Calculated properties

## rubidium potassium indium arsenide RbK2InAs2 (space group Ibam)
r2SCAN+rVV10 results
volume: 34.6 Å³/atom

## Ca6CBi2 (space group P4/mmm)
r2SCAN meta-GGA results
volume: 28.8 Å³/atom

## C10H17 (space group P-1)
HSE06+D3 results
volume: 7.8 Å³/atom

## magnesium nickel platinum oxide MgNiPt2O6 (space group R3)
r2SCAN+U results
volume: 10.7 Å³/atom

## Sn6GeAs7 (space group R-3)
r2SCAN meta-GGA results
volume: 23.1 Å³/atom

## BeSiAs2 (space group P-42c)
r2SCAN meta-GGA results
volume: 18.9 Å³/atom

## silver tungsten oxide AgWO3 (space group Pm-3m)
r2SCAN meta-GGA results
volume: 11.8 Å³/atom

## ruthenium rhodium silicide Ru3RhSi4 (space group Im-3m)
r2SCAN meta-GGA results
volume: 12.5 Å³/atom

## Ca2BAsN4 (space group I-4)
r2SCAN meta-GGA results
volume: 11.2 Å³/atom

## calcium mercury titanium oxide CaHgTi2O6 (space group Ama2)
r2SCANh results
volume: 11.2 Å³/atom

## calcium metaborate-I
HSE06 hybrid DFT results
volume: 11.2 Å³/atom
experiment: volume 10.98 Å³/atom (diffraction)

## Ba2Ni2Ag (space group P-3m1)
r2SCAN meta-GGA results
volume: 31.2 Å³/atom